Calculated properties

WC gives selenium incorporated on the antimony sublattice (next to 3 Al and 1 Ga) in Ga₃AlAsSb₃ (P3m1) (16.7% Se) an average DOS within approximately ±0.4 eV of the Fermi level of 0.152 states/eV per atom.
DFT (PBEsol) predicts that lead incorporated on the indium sublattice (site 5 of 5) in Ni₆CuIn₅ (Pmm2) (10% Pb) has a lattice parameter a of 4.242 Å, a unit-cell edge length b of 5.150 Å, a unit cell dimension c of 8.915 Å, an average bond length at the dopant site (6 nearest neighbors) of 2.593 Å and a lattice volume change on a per-atom basis of 0.659 %.
DFT (PBEsol) predicts that the (10-10) surface of FePd (R-3m) (3.9 Å film) has a surface energy per unit area of 2.00 J m-2.
DFT (PBEsol) gives titania-II(100) surface (Pbcn) (6.8 Å film) a theoretical bandgap energy of 2.57 eV. Experiment gives TiO2 (Pbcn) a band gap of 3.18 eV (powder, nanostructure, valence-loss EELS and UV-VIS diffuse reflectance).
PBEsol+D3(BJ) predicts that BaSrBi₃Sb₃ (P4̄m2) has a theoretical bandgap energy of 0.00 eV.
DFT (r2SCAN) gives a neutral arsenic antisite on the palladium site in SrPd₂As₂ (I4/mmm) (25-atom cell) an average DOS within approximately ±0.4 eV of the Fermi level of 0.384 states/eV per atom.
DFT (PBEsol) predicts that HfGe₂SiO₈ (Pm) has a formation enthalpy of -2.36 eV/atom.
DFT (PBEsol) gives a thin (112̄0)-oriented layer of aluminum nitride (about 8 Å thick, with In for the outermost Al) an EA of 4.11 eV.
DFT (PBEsol) gives the (100) surface of PtPdSi2 (Pmn21) (7.1 Å film) a vacuum work function of 4.87 eV.
DFT (PBEsol) predicts that NaLiSb₂Se₄(010) surface (Cm) (5.7 Å film) has an EA of 4.37 eV.
DFT (PBE) predicts that lithium incorporated on the copper sublattice in Al₂Cu (P3̄m1) (under +2% of biaxial strain in the (0001) plane ({111} on the underlying cubic axes), 1 in 9) has an average DOS within approximately ±0.4 eV of the Fermi level of 0.307 states/eV per atom.
revPBE gives IrCo₄(100) surface (C2/m) (3.6 Å film) a magnetic moment per atom of 1.53 μB per atom.
DFT (PBEsol) gives indium incorporated on the silicon sublattice in B20 cobalt monosilicide (1 in 16) (remark: doubtful) a total spin moment per cell of 0.310 Bohr magnetons and a maximum local spin moment of 0.030 Bohr magnetons.
HSE06@PBE predicts that an atomically thin sheet of Mo₂S₃Se (P2₁/m) (2 layers) has an ionisation energy of 5.82 eV.
hybrid DFT (HSE06) gives marcasite-type ruthenium diarsenide(010) surface (15.4 Å film) (remark: doubtful: the step to a band edge, which was taken from another method's bands, may not hold here) an ionisation energy of 5.39 eV.
DFT (PBEsol) gives TiMoP₂(010) surface (Imm2) (9.8 Å film) (remark: doubtful: the average over energy may be far from the value at the Fermi level itself, and can even change the other way) an average DOS within approximately ±0.2 eV of the Fermi level of 0.518 states/eV per atom.
optB88-vdW predicts that an atomically thin sheet of manganese phosphorus trisulfide (C2/m) (2 layers) (remark: not the ground state) has a maximum local spin moment of 4.465 Bohr magnetons.
DFT (PBE) gives In₃Ga₂As₅ (Cm) a shortest nearest-neighbor distance of 2.493 Å.
vdW-DF2 gives Sc3In2AlN6 (P4mm) a theoretical widest DOS gap near the Fermi level E_F of 0.415 eV and a theoretical HOMO-LUMO energy gap ΔE_HL of 0.415 eV.
GFN1-xTB (tight binding) gives NaAg₃Cl₂Br₂ (P4mm) a theoretical widest DOS gap near the Fermi level E_F of 1.754 eV and a theoretical HOMO-LUMO energy gap ΔE_HL of 1.754 eV.
PBE0 gives InGa₂PAs₂(112̄0) surface (P3m1) (6.2 Å film) an EA of 4.13 eV.
DFT (PBE) predicts that MgZn2-type Be₂Cr (remark: doubtful) has a theoretical bandgap energy of 0.00 eV.
DFT (PBEsol) predicts that phosphorus incorporated on the silicon sublattice in Li₂MgSi (P4̄3m) (1 in 8) has a lattice parameter a of 6.310 Å, an average bond length at the dopant site (14 nearest neighbors) of 2.960 Å and a lattice volume change on a per-atom basis of -0.362 %.
WC gives bcc iron (Im3̄m) an average DOS within approximately ±0.4 eV of the Fermi level of 0.881 states/eV per atom, a near-E_F spin polarization of 34.86 % and a maximum local spin moment of 2.179 Bohr magnetons. When Fe (Im-3m) is measured, the ordered moment is 2.2 μB (for Fe, neutron scattering).